First-principles data

| crystal | symmetry | functional | cell volume per atom [Å³/atom] | observed |
|---|---|---|---|---|
| cubic perovskite cesium lead chloride | - | DFT (PBE) | 38 | volume = 35.22 Å³/atom (diffraction) |
| TaZrCN | P3m1 | DFT-LDA | 12 | - |